Relaxed structures from a DFT study of interstitial Zn in ZrSiO4 (I41/amd)

They can include metastable forms and reference structures, such as a clean host or a free molecule. Learned potentials proposed many of the starting structures, and made any amorphous part.

A periodic cell (O64Si16ZnZr16, charge -2), relaxed in r2SCAN with forces of up to 0.17 eV/Å left:
97
Lattice="6.6226 -6.6226 5.988 6.6226 6.6226 5.988 -6.6226 -6.6226 5.988" pbc="T T T"
Zn 1.655 0.312 1.51
O -1.212 -1.655 2.683
O 1.232 -1.646 2.668
Zr 3.331 1.704 3.725
Si 0.016 -1.679 3.754
O 3.239 -2.784 4.081
O 3.344 -0.391 4.134
O 0.045 -2.902 4.818
O -0.002 -0.47 4.827
Si 3.304 -1.625 5.212
Zr 0.133 -5.002 5.282
O 4.513 -4.534 5.409
O -2.013 -4.974 5.574
O -4.399 -4.916 5.648
O 2.256 -5.053 5.678
O 2.082 1.643 5.651
O 4.522 1.634 5.731
O 2.095 -1.675 6.3
O 4.529 -1.642 6.278
Si 3.623 -5.07 6.731
Zr 6.625 -1.657 6.732
Zr 6.526 4.997 6.741
Si -3.096 -5.054 6.817
Zr -0.004 -1.7 6.753
Si 3.275 1.63 6.754
O 5.356 -5.845 7.028
O 0.187 -6.233 7.121
O -0.115 -3.807 7.161
O 6.622 -3.728 7.169
O 6.657 0.438 7.168
O 6.638 2.899 7.183
O 3.124 -6.233 7.845
O 3.425 -3.808 7.807
O -3.311 -3.726 7.799
O 3.273 0.396 7.81
O 3.276 2.855 7.824
O -2.044 -5.844 7.939
Zr -3.212 -8.251 8.222
Si -0.313 -5.069 8.236
Si 6.402 -5.055 8.152
Zr 3.315 -1.703 8.215
Si 6.637 1.66 8.239
Zr 3.291 -8.282 8.25
O 5.398 -1.661 8.643
O -1.166 -8.347 8.657
O 1.246 -8.305 8.67
O 1.216 -1.675 8.667
O -1.216 -1.642 8.691
O 7.84 -1.642 8.654
O 1.056 -5.054 9.288
O 7.71 -4.913 9.322
O 5.412 1.641 9.277
O 7.858 1.669 9.315
O 5.322 -4.974 9.395
O -1.204 -4.534 9.558
Si 0.038 -8.273 9.738
Zr 3.179 -5.002 9.686
Si 6.616 -1.665 9.717
Zr 9.95 1.712 9.718
Si 0.008 -1.625 9.758
Zr 3.343 1.648 9.764
O 3.267 -2.902 10.149
O 9.854 -2.849 10.138
O 3.313 -0.471 10.141
O 3.342 -9.485 10.151
O 3.303 -7.064 10.179
O 9.983 -0.418 10.173
O 0.079 -9.473 10.816
O -0.048 -7.041 10.785
O 6.592 -2.862 10.805
O -0.03 -0.389 10.834
O 6.634 -0.441 10.776
O 0.075 -2.785 10.887
Zr -0.019 -11.542 11.242
Si 3.319 -8.287 11.239
Zr 6.588 -4.975 11.196
Zr -0.016 -4.909 11.235
Si 3.295 -1.679 11.215
Si 9.898 -1.651 11.218
O 2.076 -4.955 11.641
O 4.522 -4.981 11.68
O 2.095 -8.265 12.301
O 4.537 -8.285 12.313
O 4.526 -1.653 12.282
O 8.69 -1.684 12.286
O 11.102 -1.726 12.299
O 2.081 -1.649 12.302
Si 3.297 -4.964 12.718
Zr 6.644 -1.658 12.706
O 6.661 -6.227 13.147
O 6.659 -3.766 13.132
O 3.276 -6.185 13.788
O 3.296 -3.724 13.773
Zr 3.311 -8.277 14.222
Si 6.658 -4.991 14.201
O 5.414 -4.986 15.226
O 7.852 -4.979 15.304

A periodic cell (O64Si16ZnZr16, charge +1, atomic moments summing to 0.8 μB), relaxed in r2SCAN with forces of up to 0.27 eV/Å left:
97
Lattice="6.6226 -6.6226 5.988 6.6226 6.6226 5.988 -6.6226 -6.6226 5.988" pbc="T T T"
O 1.255 -1.728 2.631
O -1.198 -1.773 2.701
Si 0.103 -1.766 3.74
Zr 3.362 1.638 3.732
O 3.311 -2.895 4.157
O 3.322 -0.459 4.153
O -0.047 -0.421 4.663
O 0.084 -2.905 4.852
Zr 0.018 -4.999 5.236
Si 3.316 -1.676 5.229
O 2.112 -5.014 5.648
O -4.524 -5.029 5.661
O -2.074 -4.968 5.651
O 4.565 -4.955 5.665
O 2.111 1.616 5.659
O 4.556 1.63 5.654
O 4.537 -1.694 6.299
O 2.082 -1.638 6.287
Si -3.292 -4.986 6.724
Si 3.329 -4.992 6.72
Zr 6.634 -1.635 6.71
Si 3.336 1.596 6.715
Zr 6.66 4.93 6.694
Zr 0.004 -1.676 6.756
O -0.005 -6.199 7.136
O 6.778 -3.72 7.057
O 6.633 0.436 7.149
O 6.628 2.875 7.144
O 0.013 -3.757 7.167
O 6.565 -6.188 7.296
O 3.365 -6.258 7.755
O -3.289 -6.203 7.798
O -3.291 -3.757 7.785
O 3.265 -3.768 7.782
O 3.35 0.396 7.795
O 3.31 2.817 7.786
Zr 3.179 -8.42 8.182
Zr -3.279 -8.296 8.214
Si -0.017 -4.988 8.217
Si 6.778 -4.834 8.198
Zr 3.33 -1.679 8.222
Si 6.642 1.654 8.22
O -1.224 -8.275 8.639
O 1.184 -8.293 8.617
O -1.202 -1.654 8.646
O 5.432 -1.676 8.63
O 7.864 -1.658 8.655
O 1.232 -1.637 8.653
Zn 5.035 -6.544 9.124
O -1.228 -4.981 9.29
O 1.169 -5.034 9.305
O 7.937 -4.928 9.306
O 5.547 -4.646 9.261
O 5.425 1.674 9.294
O 7.863 1.652 9.286
Si -0.018 -8.282 9.714
Si 0.013 -1.651 9.724
Si 6.639 -1.654 9.712
Zr 3.332 1.616 9.725
Zr 9.954 1.64 9.712
Zr 3.21 -4.859 9.764
O 3.274 -9.56 10.139
O 3.232 -7.151 10.118
O 9.968 -2.89 10.145
O 3.342 -2.805 10.136
O 3.348 -0.413 10.144
O 9.966 -0.45 10.158
O 0.008 -9.512 10.754
O -0.004 -7.074 10.794
O 0.02 -2.881 10.786
O 6.672 -2.847 10.821
O -0.001 -0.446 10.824
O 6.619 -0.434 10.781
Zr 0.019 -11.58 11.182
Si 3.294 -8.343 11.217
Zr 0.015 -4.98 11.212
Zr 6.67 -4.899 11.241
Si 9.963 -1.675 11.219
Si 3.33 -1.618 11.22
O 4.561 -4.988 11.629
O 2.091 -4.957 11.684
O 4.551 -8.311 12.249
O 2.1 -8.306 12.305
O 4.543 -1.65 12.291
O 8.717 -1.696 12.275
O 11.162 -1.698 12.32
O 2.103 -1.632 12.279
Si 3.349 -4.985 12.716
Zr 6.604 -1.654 12.697
O 6.637 -6.198 13.1
O 6.645 -3.755 13.142
O 3.342 -6.209 13.784
O 3.357 -3.761 13.784
Zr 3.324 -8.295 14.209
Si 6.637 -4.994 14.197
O 5.425 -4.995 15.275
O 7.858 -5.003 15.268

A periodic cell (O64Si16ZnZr16, charge +1, atomic moments summing to 0.8 μB), relaxed in r2SCAN with forces of up to 0.22 eV/Å left:
97
Lattice="6.6226 -6.6226 5.988 6.6226 6.6226 5.988 -6.6226 -6.6226 5.988" pbc="T T T"
O -1.249 -1.705 2.678
O 1.194 -1.684 2.695
Si -0.035 -1.665 3.756
Zr 3.366 1.699 3.767
O 3.31 -0.42 4.14
O 3.334 -2.874 4.191
O -0.007 -2.869 4.836
O -0.03 -0.415 4.796
Zr 0.027 -4.958 5.229
Si 3.306 -1.625 5.237
O -2.063 -4.853 5.593
O 4.52 -4.948 5.646
O 2.091 1.66 5.627
O 2.092 -4.963 5.666
O 4.53 1.674 5.668
O -4.544 -5.032 5.814
O 2.083 -1.629 6.302
O 4.53 -1.614 6.304
Si 3.31 -4.953 6.736
Si -3.19 -4.836 6.718
Zr -0.005 -1.645 6.742
Zr 6.623 -1.618 6.733
Si 3.295 1.667 6.725
Zr 6.503 4.847 6.701
O 6.568 -3.686 7.143
O 6.652 2.835 7.143
O -0.015 -6.164 7.152
O 6.424 -6.111 7.192
O 0 -3.729 7.172
O 6.632 0.431 7.157
Zn -4.957 -6.567 7.482
O 3.329 -6.166 7.814
O -3.093 -6.1 7.777
O -3.254 -3.68 7.826
O 3.313 -3.73 7.797
O 3.294 0.452 7.802
O 3.282 2.883 7.799
Zr 3.3 -8.263 8.237
Si 0.004 -4.952 8.231
Si 6.508 -4.843 8.25
Zr 3.314 -1.648 8.225
Si 6.633 1.638 8.233
Zr -3.195 -8.394 8.265
O -1.158 -8.264 8.655
O 1.249 -8.245 8.658
O -1.218 -1.614 8.665
O 1.226 -1.629 8.668
O 5.4 -1.647 8.66
O 7.841 -1.64 8.657
O 7.859 -5.032 9.157
O 1.222 -4.964 9.301
O -1.204 -4.946 9.323
O 7.84 1.646 9.316
O 5.4 1.663 9.276
O 5.378 -4.86 9.371
Si 0.044 -8.259 9.734
Zr 3.289 -4.956 9.739
Si 0.003 -1.625 9.734
Si 6.622 -1.649 9.73
Zr 3.329 1.662 9.699
Zr 9.925 1.656 9.732
O 3.316 -2.867 10.133
O 3.267 -9.506 10.17
O 3.329 -7.052 10.153
O 9.906 -2.86 10.162
O 3.34 -0.414 10.171
O 9.921 -0.419 10.157
O 0.027 -9.483 10.794
O 0.014 -7.042 10.801
O -0.026 -2.874 10.78
O 6.665 -2.885 10.786
O -0.001 -0.421 10.832
O 6.603 -0.431 10.803
Zr -0.05 -11.546 11.2
Si 3.31 -8.27 11.227
Zr 0.01 -4.968 11.219
Si 3.341 -1.663 11.212
Si 9.889 -1.636 11.222
Zr 6.603 -4.963 11.258
O 2.094 -4.976 11.639
O 4.533 -4.959 11.679
O 2.091 -8.262 12.299
O 4.533 -8.269 12.296
O 2.104 -1.677 12.267
O 4.558 -1.702 12.287
O 8.685 -1.623 12.298
O 11.094 -1.646 12.3
Si 3.301 -4.984 12.723
Zr 6.63 -1.64 12.72
O 6.64 -6.171 13.153
O 6.653 -3.738 13.157
O 3.302 -6.193 13.798
O 3.278 -3.789 13.813
Zr 3.312 -8.236 14.223
Si 6.639 -4.956 14.23
O 7.843 -4.963 15.329
O 5.406 -4.949 15.289

A periodic cell (O168Si42ZnZr42, charge +2), relaxed in r2SCAN:
253
Lattice="-13.2452 0 5.988 -6.6226 -13.2452 0 3.3113 3.3113 14.9701" pbc="T T T"
O -4.531 -8.276 0.331
Si -3.31 -4.952 0.744
O -6.701 -10.328 1.143
O -6.817 -12.774 1.201
O -9.92 -12.808 1.818
O -3.307 -6.168 1.821
O -3.315 -3.733 1.819
Si -6.748 -11.479 2.255
Si -6.625 -4.95 2.253
Zr -3.358 -1.652 2.258
O -1.218 -1.703 2.647
O -7.843 -8.273 2.675
O -5.403 -8.278 2.665
O -5.42 -1.645 2.678
O -12.032 -11.598 3.312
O -7.843 -4.955 3.327
O -5.403 -4.959 3.323
O -7.875 -11.501 3.378
Si -6.619 -8.277 3.743
Zr -9.932 -4.972 3.747
Zr -3.314 -4.956 3.746
Si -6.641 -1.658 3.748
Zr -9.966 -11.578 3.753
O -9.947 -9.499 4.166
O -9.939 -7.059 4.17
O -3.315 -7.047 4.168
O -9.976 -2.868 4.196
O -3.312 -2.866 4.162
O -3.296 -0.432 4.163
O -13.234 -9.512 4.811
O -6.588 -9.513 4.801
O -13.248 -7.08 4.81
O -6.623 -7.064 4.821
O -6.621 -2.875 4.822
O -6.638 -0.439 4.822
O -0.022 -0.413 4.786
Zr -13.215 -11.592 5.227
Si -9.937 -8.282 5.24
Zr -13.248 -5.022 5.217
Zr -6.617 -4.972 5.244
Si -3.292 -1.651 5.238
Zr -6.644 -11.585 5.274
Si -9.927 -1.644 5.252
O -15.305 -11.502 5.604
O -11.15 -11.601 5.669
O -8.716 -11.597 5.683
O -11.161 -4.983 5.671
O -8.715 -4.976 5.668
O -4.528 -4.963 5.665
O -2.089 -4.957 5.66
O -17.791 -11.661 5.83
O -15.337 -8.279 6.307
O -11.154 -8.287 6.315
O -8.712 -8.295 6.306
O -4.536 -8.265 6.319
O -8.715 -1.707 6.337
O -2.069 -1.66 6.302
O -11.171 -1.567 6.337
O -4.513 -1.649 6.306
Si -9.934 -11.602 6.75
Si -16.431 -11.479 6.728
Zr -13.244 -8.299 6.74
Zr -6.624 -8.273 6.742
Si -9.935 -5.01 6.731
Si -3.307 -4.965 6.737
Zr -13.412 -1.803 6.681
Zr -6.574 -1.665 6.727
O -13.246 -10.385 7.163
O -6.62 -10.377 7.159
O -13.248 -6.21 7.155
O -6.626 -6.187 7.163
O -13.235 -3.784 7.16
O -6.616 -3.747 7.165
O -6.639 0.426 7.165
O 0.01 0.437 7.157
Zn -11.588 0.106 7.476
O -9.939 -10.382 7.815
O -16.478 -10.329 7.84
O -9.93 -6.212 7.814
O -3.309 -6.184 7.811
O -9.943 -3.784 7.812
O -3.305 -3.745 7.808
O -3.308 0.423 7.814
O -9.739 0.471 7.781
Si -13.231 -11.6 8.239
Zr -9.935 -8.303 8.233
Zr -3.315 -8.271 8.237
Zr -16.552 -8.231 8.239
Si -13.242 -5.009 8.24
Si -6.62 -4.97 8.237
Zr -3.279 -1.663 8.239
Si 0.001 1.653 8.239
Zr -9.767 -1.804 8.292
O -12.007 -1.565 8.632
O -14.466 -8.277 8.661
O -12.026 -8.291 8.659
O -7.843 -8.286 8.656
O -5.404 -8.278 8.662
O -7.776 -1.683 8.675
O -5.363 -1.653 8.655
O -1.199 -1.657 8.652
O -18.633 -11.662 9.141
O -14.447 -11.587 9.326
O -12.017 -11.6 9.309
O -14.463 -4.972 9.304
O -12.016 -4.984 9.3
O -7.846 -4.96 9.304
O -5.402 -4.973 9.31
O -1.221 1.65 9.305
O 1.219 1.656 9.309
Si -13.245 -8.282 9.733
Si -6.626 -8.28 9.73
Zr -3.308 -4.963 9.729
Si 0.018 -1.656 9.728
Si -13.249 -1.642 9.719
Zr -3.309 1.643 9.736
Zr -16.495 -11.545 9.773
Zr -9.927 -5.023 9.752
Si -6.551 -1.659 9.753
O -9.906 -0.449 10.118
O -16.567 -9.485 10.17
O -9.937 -9.513 10.157
O -9.937 -7.08 10.158
O -3.295 -7.056 10.164
O -9.898 -2.889 10.163
O -3.299 -2.876 10.157
O -3.295 -0.441 10.159
O -13.25 -9.5 10.807
O -6.625 -9.498 10.805
O -13.243 -7.059 10.802
O -6.631 -7.061 10.804
O -13.201 -2.867 10.774
O -6.587 -2.878 10.813
O -6.596 -0.433 10.808
O 0.015 -0.437 10.8
Si -16.562 -8.259 11.238
Si -9.944 -8.298 11.231
Si -3.3 -8.278 11.229
Zr -13.244 -4.972 11.226
Zr -6.616 -4.97 11.232
Si -3.301 -1.659 11.232
Si -9.917 -1.645 11.228
Zr -6.603 1.659 11.243
Zr -0.01 1.654 11.223
O -17.775 -11.594 11.616
O -11.148 -4.972 11.646
O -2.086 -4.954 11.647
O -15.345 -11.583 11.656
O -8.712 -4.982 11.652
O -4.528 -4.961 11.651
O -4.531 1.653 11.653
O -2.095 1.656 11.654
O 2.082 1.666 11.658
O -15.341 -8.269 12.304
O -11.162 -8.285 12.301
O -8.724 -8.285 12.301
O -4.529 -8.274 12.298
O -4.522 -1.653 12.305
O -2.084 -1.657 12.305
O -11.147 -1.642 12.28
O -8.701 -1.644 12.297
Si -16.573 -11.587 12.726
Zr -13.25 -8.276 12.725
Zr -6.649 -8.274 12.713
Si -9.931 -4.968 12.726
Si -3.306 -4.947 12.716
Zr -13.23 -1.661 12.722
Zr -6.609 -1.656 12.736
Zr -0.002 -1.66 12.719
Si -3.315 1.658 12.727
O -6.648 -10.365 13.148
O -13.245 -6.183 13.144
O -6.621 -6.186 13.15
O -13.237 -3.745 13.137
O -6.627 -3.746 13.149
O -0.032 0.434 13.142
O -13.255 -10.369 13.153
O -6.631 0.439 13.152
O -16.579 -10.366 13.793
O -9.949 -10.368 13.796
O -9.937 -6.186 13.798
O -3.302 -6.174 13.784
O -9.932 -3.742 13.788
O -3.307 -3.736 13.799
O -9.95 0.437 13.792
O -3.32 0.44 13.8
Zr -9.945 -8.277 14.219
Zr -3.377 -8.231 14.181
Si -13.242 -4.963 14.217
Si -6.625 -4.965 14.222
Zr -9.923 -1.656 14.221
Zr -3.308 -1.641 14.223
Si -6.639 1.657 14.225
Si -0.07 1.655 14.203
O -14.471 -8.281 14.644
O -12.031 -8.278 14.647
O -7.856 -8.28 14.644
O -5.425 -8.27 14.629
O -12.012 -1.656 14.637
O -1.217 -1.651 14.645
O -7.838 -1.649 14.651
O -5.4 -1.648 14.653
O -14.461 -4.963 15.29
O -12.024 -4.964 15.291
O -7.843 -4.965 15.295
O -5.404 -4.956 15.293
O 1.155 1.633 15.28
O -7.858 1.656 15.3
O -5.424 1.658 15.303
O -1.259 1.664 15.299
Si -13.252 -8.28 15.712
Si -6.641 -8.276 15.715
Zr -9.934 -4.967 15.713
Zr -3.317 -4.918 15.714
Si -6.62 -1.65 15.725
Zr -9.943 1.657 15.72
Zr -3.342 1.66 15.717
O -9.94 -9.501 16.138
O -9.932 -7.058 16.137
O -9.93 -2.875 16.138
O -3.312 -2.857 16.149
O -9.931 -0.432 16.148
O -3.315 -0.423 16.149
O -16.546 -9.499 16.151
O -13.258 -9.496 16.796
O -13.253 -7.064 16.793
O -6.625 -7.06 16.79
O -13.235 -2.876 16.788
O -6.62 -2.869 16.798
O -6.628 -0.432 16.805
Si -9.936 -8.279 17.2
Zr -13.247 -4.961 17.207
Zr -6.626 -4.961 17.213
Si -9.932 -1.658 17.212
Zr -6.636 1.652 17.22
O -11.159 -4.985 17.64
O -8.716 -4.972 17.634
O -8.718 1.669 17.661
O -4.552 1.652 17.653
O -15.343 -8.285 18.327
O -11.155 -8.285 18.268
O -11.151 -1.67 18.287
O -8.716 -1.662 18.292
Zr -13.227 -8.273 18.677
Si -9.934 -4.986 18.704
Si -9.947 1.666 18.715
O -13.242 -3.753 19.132
O -13.281 -6.203 19.151
O -6.599 2.898 19.167
O -9.967 0.422 19.779
O -9.96 2.862 19.824
Si -13.251 -4.966 20.209
O -12.019 -1.643 20.635

A periodic cell (O168Si42ZnZr42), relaxed in r2SCAN:
253
Lattice="-13.2452 0 5.988 -6.6226 -13.2452 0 3.3113 3.3113 14.9701" pbc="T T T"
O -4.539 -8.246 0.322
Si -3.316 -4.945 0.744
O -6.718 -10.218 1.148
O -6.875 -12.617 1.155
O -9.938 -12.788 1.822
O -3.315 -6.16 1.822
O -3.306 -3.727 1.819
Si -6.81 -11.381 2.227
Zr -3.294 -1.637 2.244
Si -6.623 -4.93 2.251
O -7.854 -8.245 2.681
O -5.407 -8.244 2.669
O -1.188 -1.658 2.673
O -5.393 -1.638 2.675
O -5.46 -11.52 3.199
O -12.051 -11.583 3.317
O -7.843 -4.958 3.317
O -5.401 -4.947 3.318
O -7.908 -11.468 3.382
Si -6.625 -8.264 3.744
Zr -9.939 -4.977 3.734
Zr -3.309 -4.944 3.749
Si -6.616 -1.647 3.746
Zr -9.987 -11.582 3.752
O -9.886 -2.891 4.125
O -9.958 -9.502 4.167
O -9.946 -7.068 4.167
O -3.318 -7.04 4.17
O -3.295 -2.86 4.174
O -3.31 -0.423 4.167
O 0.097 -0.485 4.737
O -13.246 -9.506 4.811
O -6.606 -9.504 4.802
O -13.247 -7.068 4.813
O -6.625 -7.056 4.826
O -6.619 -2.872 4.812
O -6.628 -0.427 4.818
Zr -13.252 -11.589 5.238
Zr -6.641 -11.611 5.248
Si -9.944 -8.286 5.241
Zr -13.256 -4.98 5.227
Zr -6.628 -4.961 5.242
Si -9.917 -1.705 5.232
Si -3.313 -1.64 5.246
O -15.335 -11.52 5.625
O -17.799 -11.577 5.735
O -11.159 -11.588 5.669
O -8.718 -11.614 5.684
O -11.157 -4.997 5.656
O -8.718 -4.993 5.656
O -4.539 -4.955 5.668
O -2.104 -4.993 5.674
O -15.345 -8.266 6.306
O -11.161 -8.296 6.315
O -8.716 -8.302 6.303
O -4.54 -8.264 6.315
O -11.139 -1.86 6.275
O -8.705 -1.69 6.307
O -4.54 -1.654 6.31
O -2.107 -1.602 6.333
Si -9.941 -11.599 6.747
Si -16.511 -11.503 6.726
Zr -13.252 -8.284 6.736
Zr -6.631 -8.28 6.735
Si -9.938 -5.025 6.727
Si -3.323 -4.969 6.743
Zr -6.636 -1.656 6.747
Zr -13.227 -1.753 6.786
O -6.617 -10.386 7.147
O -13.31 -3.834 7.109
O 0.01 0.43 7.136
O -13.25 -10.372 7.165
O -13.256 -6.226 7.166
O -6.628 -6.192 7.163
O -6.637 -3.753 7.163
O -6.626 0.445 7.163
O -9.936 -10.379 7.814
O -16.531 -10.309 7.82
O -9.933 -6.244 7.794
O -3.328 -6.186 7.817
O -9.919 -3.837 7.827
O -3.308 -3.745 7.81
O -3.333 0.434 7.821
O -9.774 0.525 7.803
Si -13.227 -11.587 8.238
Zr -9.944 -8.296 8.24
Zr -3.321 -8.276 8.237
Zr -16.565 -8.232 8.235
Si -13.244 -5.006 8.242
Si -6.633 -4.974 8.235
Zr -9.968 -1.775 8.234
Zr -3.319 -1.653 8.237
Zn -11.781 0.007 8.165
Si 0.004 1.643 8.227
O -14.476 -8.283 8.665
O -12.035 -8.301 8.669
O -7.847 -8.293 8.654
O -5.41 -8.285 8.658
O -5.404 -1.657 8.663
O -1.223 -1.651 8.664
O -7.84 -1.631 8.651
O -12.042 -2.435 8.843
O -14.435 -11.564 9.332
O -12.012 -11.594 9.312
O -12.037 -5.096 9.327
O -14.468 -4.962 9.312
O -7.845 -4.993 9.313
O -5.41 -4.962 9.303
O -1.216 1.641 9.296
O 1.219 1.648 9.306
Si -13.256 -8.294 9.737
Si -6.63 -8.284 9.729
Zr -9.945 -4.987 9.735
Zr -3.321 -4.962 9.731
Si -6.633 -1.65 9.728
Si -0.001 -1.655 9.733
Zr -3.299 1.652 9.735
Zr -16.473 -11.53 9.752
Si -13.226 -1.818 9.751
O -9.989 -0.429 10.141
O -16.56 -9.475 10.165
O -9.937 -9.509 10.165
O -9.938 -7.072 10.158
O -3.317 -7.055 10.161
O -9.813 -2.902 10.189
O -3.314 -2.871 10.157
O -3.31 -0.432 10.157
O -13.252 -9.513 10.812
O -6.63 -9.502 10.802
O -13.274 -7.088 10.824
O -6.627 -7.064 10.801
O -6.634 -2.87 10.803
O -6.622 -0.429 10.803
O 0.004 -0.435 10.807
O -13.437 -2.916 10.932
Si -16.564 -8.253 11.236
Si -9.945 -8.286 11.232
Si -3.314 -8.277 11.228
Zr -13.258 -5.001 11.25
Zr -6.637 -4.965 11.222
Si -9.929 -1.654 11.219
Si -3.313 -1.651 11.228
Zr -6.596 1.653 11.245
Zr 0.013 1.658 11.236
O -17.776 -11.574 11.607
O -4.543 -4.948 11.644
O -2.101 -4.945 11.644
O -15.34 -11.582 11.654
O -11.163 -4.953 11.657
O -8.72 -4.997 11.66
O -4.52 1.659 11.658
O -2.08 1.661 11.654
O 2.102 1.686 11.665
O -15.348 -8.271 12.309
O -11.166 -8.282 12.303
O -8.727 -8.278 12.304
O -4.537 -8.281 12.298
O -11.159 -1.701 12.284
O -8.719 -1.602 12.304
O -4.535 -1.64 12.297
O -2.094 -1.643 12.3
Si -16.577 -11.584 12.716
Zr -13.257 -8.29 12.73
Zr -6.642 -8.27 12.718
Si -9.941 -4.965 12.726
Si -3.322 -4.942 12.711
Zr -13.256 -1.685 12.735
Zr -6.629 -1.655 12.719
Zr -0.003 -1.651 12.723
Si -3.298 1.669 12.726
O -6.632 -6.177 13.143
O -6.642 -3.739 13.141
O -13.245 -10.375 13.155
O -6.621 -10.36 13.153
O -13.248 -6.202 13.162
O -13.241 -3.764 13.194
O -6.617 0.438 13.153
O 0.009 0.445 13.154
O -16.575 -10.367 13.789
O -9.933 -10.359 13.797
O -9.955 -6.184 13.8
O -3.315 -6.159 13.777
O -9.929 -3.745 13.797
O -3.32 -3.715 13.78
O -9.963 0.44 13.783
O -3.306 0.452 13.799
Zr -9.95 -8.27 14.221
Zr -3.354 -8.244 14.2
Si -13.249 -4.989 14.244
Si -6.635 -4.957 14.215
Zr -9.94 -1.652 14.211
Zr -3.316 -1.622 14.216
Si -6.623 1.653 14.23
Si 0.009 1.667 14.228
O -7.871 -8.274 14.648
O -5.448 -8.228 14.611
O -12.027 -1.653 14.647
O -7.848 -1.659 14.641
O -5.406 -1.653 14.641
O -1.23 -1.635 14.649
O -14.475 -8.287 14.653
O -12.037 -8.284 14.655
O -14.473 -4.992 15.307
O -12.03 -4.989 15.314
O -7.852 -4.967 15.29
O -5.415 -4.93 15.285
O -7.849 1.652 15.292
O -5.403 1.661 15.299
O -1.218 1.669 15.295
O 1.218 1.672 15.309
Si -13.257 -8.285 15.727
Si -6.646 -8.264 15.71
Zr -9.941 -4.963 15.72
Zr -3.323 -4.878 15.695
Si -6.628 -1.656 15.71
Zr -9.935 1.66 15.726
Zr -3.306 1.676 15.723
O -16.556 -9.493 16.142
O -9.943 -9.488 16.141
O -9.948 -7.052 16.144
O -9.94 -2.871 16.136
O -3.314 -2.828 16.139
O -9.937 -0.43 16.14
O -3.316 -0.403 16.148
O -13.256 -9.502 16.804
O -13.26 -7.068 16.802
O -6.634 -7.046 16.784
O -13.251 -2.877 16.788
O -6.627 -2.873 16.787
O -6.628 -0.435 16.776
Si -9.958 -8.271 17.211
Zr -13.255 -4.969 17.221
Zr -6.628 -4.959 17.213
Si -9.938 -1.653 17.21
Zr -6.62 1.649 17.219
O -11.162 -4.971 17.646
O -8.722 -4.968 17.635
O -8.709 1.667 17.647
O -4.523 1.676 17.641
O -15.344 -8.276 18.298
O -11.174 -8.282 18.28
O -11.16 -1.664 18.278
O -8.715 -1.661 18.276
Zr -13.26 -8.286 18.713
Si -9.938 -4.973 18.711
Si -9.922 1.673 18.735
O -13.273 -6.186 19.142
O -13.256 -3.744 19.129
O -6.637 2.867 19.171
O -9.939 0.419 19.761
O -9.9 2.883 19.825
Si -13.255 -4.957 20.206
O -12.044 -1.669 20.617
